Simulation summary

Formula & Space group & Theory & Remark & Result & observed \\
\hline
Ir$_2$MnZr & #123 & r²SCAN & - & field gradient Vzz (Ir) 13.8 ×10²¹ V/m²; field gradient's asymmetry (Ir) 0.85; quadrupole coupling size (Ir) 272 MHz; highest NQR line (Ir) 151 MHz & - \\
Sc3NiPt2Sn3 & P-62m & r²SCAN & - & field gradient Vzz (Pt) 20.8 ×10²¹ V/m²; field gradient's asymmetry (Pt) 0.00 & - \\
AuPdFe & #107 & r²SCAN+SOC & - & orbital moments (spins along c, Fe) 0.054 μB; orbital moments (spins along c, Pd) 0.029 μB; orbital moments (spins along [110], Fe) 0.030 μB; orbital moments (spins along [110], Pd) 0.029 μB & - \\
AgClF$_2$ & #2 & r²SCAN+rVV10 shifted to the HSE06 gap & - & direct absorption at 589 nm 38 per μm & - \\
film of titanium nitride (001) on Zr-terminated strontium zirconate (101) (orthorhombic perovskite structure) & - & r²SCAN+rVV10 & this method failed a lab check: a work of adhesion's change between two substrates & contact angle 60 degrees & - \\
RbCl$_2$F$_8$ & #12 & r²SCAN & - & magnetic moment 0.0 μB per atom & - \\
Zn$_2$Co$_3$Ta & #65 & r²SCAN+SOC & - & magnetic anisotropy constant 0.42 MJ/m³; magnetic anisotropy energy 0.065 meV per magnetic atom & - \\
NaTeCl$_6$ & #12 & r²SCAN+rVV10 shifted to the HSE06 gap & - & calculated onset above band gap 0.08 eV; onset of direct absorption at 10 per μm 0.97 eV; direct absorption at 589 nm 6.2 per μm; efficiency of an ideal solar cell 0.5 μm thick by direct absorption 15.6 % & - \\
GaPtFeMn & #44 & r²SCAN+SOC & - & orbital moments (spins along b, Ga) 0.004 μB & - \\
ZnCo$_2$Mn & #123 & r²SCAN+SOC & - & orbital moments (spins along c, Mn) 0.017 μB; orbital moments (spins along a, Mn) 0.011 μB & - \\
Pt2CoGa & I4/mmm & r²SCAN+SOC & - & orbital moments (spins along c, Pt) 0.029 μB; orbital moments (spins along c, Ga) -0.005 μB; orbital moments (spins along a, Pt) 0.020 μB; orbital moments (spins along a, Co) 0.058 μB; orbital moments (spins along a, Ga) -0.004 μB & - \\
Ca2FeMoO6 & P21/c & r²SCAN+U & - & site moments (Fe) 3.95 μB; site moments (Mo) -0.46 μB & ordered moment = 4 μB (for Fe, neutron diffraction), ordered moment = 0.76 μB (for Mo, 2 K, neutron powder diffraction) \\